First-principles data

According to DFT-HSE06, Ga3AlPAs3 (space group P3m1, trigonal) (+1% biaxial strain in the (10-10) plane) has a calculated minimum direct band gap of 1.669 eV. According to HSE06+BSE, CaCdNb4O12 (space group C2/m) has an E_b^exc of the direct-exciton ground state of 0.547 eV, a lowest optically allowed excitonic transition energy of 4.364 eV and a n at 589 nm including e–h interaction of 2.316. At the DFT-HSE06 level, U3O8 (space group P-62m, hexagonal) shows an atomic volume of 14.8 A^3/atom. Measurements on U3O8 (C222) find a volume of 15.08 Å³/atom (diffraction). According to DFT-r2SCAN, cubic perovskite BaNbO3 (space group Pm-3m) has a theoretical density of 6.705 g cm⁻³, an average nearest-neighbor distance ⟨d_NN⟩ of 2.220 Å, a lattice parameter a of 4.100 Å and an average Nb-site bond length (6 nearest neighbors) of 2.050 Å. As measured, BaNbO3 (Pm-3m) has a = 4.039 Å (diffraction). At the SevenNet-l3i5 (machine-learned potential) level, In3GaAl2Sb6 (space group C222, orthorhombic) shows a Debye temperature Θ_D from the average sound velocity of 178.6 K. At the EAM (force field) level, beta1-Cu3Al (space group Fm-3m, cubic) (+1.5% biaxial strain in the (110) plane, other dimensions held) shows an elastic strain energy of 6.939 meV atom⁻¹ and a mean biaxial stress (tension positive) of 5.863 GPa. At the PBEsol+DMFT level, Sc3CoPt2 (space group P4/mmm, tetragonal) (-1.5% biaxial strain in the (001) plane) shows a largest persistent d-electron local moment in the paramagnet of 0.426 Bohr magnetons, a largest instantaneous d-shell magnetic moment of 1.463 Bohr magnetons and a quasiparticle mass renormalization of 1.367. According to DFT-PBEsol, Ta3Co2Ga3 (space group P-62m, hexagonal) has a DOS within ~0.2 eV of E_F of 0.867 states/eV per atom. According to DFT-r2SCAN, Cd2As3I (space group C2/c, monoclinic) (+1% biaxial strain in the (010) plane) has an atomic volume of 27.5 A^3/atom. When unstrained Cd2As3I (C2/c) is measured, the volume is 26.35 Å³/atom (diffraction). At the vdW-DF3-opt1 level, NaCu2VS4 (space group P-42m) (remark: doubtful: it includes the strain energy of another functional's geometry) shows a ΔE_f of -0.81 eV atom⁻¹. At the DFT-PBEsol level, La4HfZrO10 (space group Amm2, orthorhombic) shows a calculated band gap of 3.61 eV. At the rev-vdW-DF2 level, Zr3SSe3Te2 (space group P3m1) shows an atomic volume of 26.5 A^3/atom. At the PET-OMat-S (machine-learned potential) level, ScTiCoIn (space group P4mm, tetragonal) shows an elastic stiffness coefficient c44 of 29.34 GPa, a ν_VRH of 0.354, a longitudinal wave speed c_L in a polycrystal of 4.653 km/s, a transverse wave speed c_T in a polycrystalline solid of 2.211 km/s and a Debye temperature Θ_D from the average sound velocity of 284.7 K. According to B1WC, Cs3NaS4 (space group Immm, orthorhombic) has a calculated band gap of 2.41 eV. According to WC, BaLaNO (space group R3m) (-2.4% biaxial strain in the (0001) plane) has a calculated band gap of 0.71 eV. According to DFT-PBEsol, KTlIn2ICl3 (space group Pm, monoclinic) (remark: without LO-TO splitting) has a maximum zone-center phonon frequency (no LO-TO splitting) of 159 cm-1. According to B3LYP, Ga4Al3As7 (space group R3, rhombohedral) (at 4 GPa) (remark: doubtful: the result may owe much to the strain of another method's geometry) has a calculated band gap of 2.65 eV. According to LDA+U, C8H4Cr2Se8P2 (space group Cmce) has a calculated minimum direct band gap of 0.795 eV. At the DFT-PBEsol level, Pt2CoSi (space group Fmmm) shows a ΔE_f of -0.51 eV atom⁻¹. According to HSE06+D3(BJ), C2Br6Se (space group P2_1/m, monoclinic) (at 3 GPa) has a calculated minimum direct band gap of 1.539 eV. According to SOGGA, Zr3PdNi3P4 (space group Pm, monoclinic) has a calculated band gap of 0.00 eV. According to N12, Fe5PtZnNi3 (space group P4mm, tetragonal) has a ΔE_f of -0.02 eV atom⁻¹. At the GFN1-xTB (tight binding) level, Pb5MgSeTe5 (space group P3m1, trigonal) shows a Hill-averaged shear modulus G_H of 25.92 GPa, a VRH-averaged elastic modulus E of 69.79 GPa, an elastic stiffness coefficient c11 of 103.9 GPa, an elastic stiffness coefficient c12 of 60.02 GPa, an elastic stiffness coefficient c13 of 64.60 GPa and an elastic stiffness coefficient c33 of 96.07 GPa. At the DFT-r2SCAN level, MnSn6 (space group Cmcm, orthorhombic) shows an atomic volume of 25.5 A^3/atom.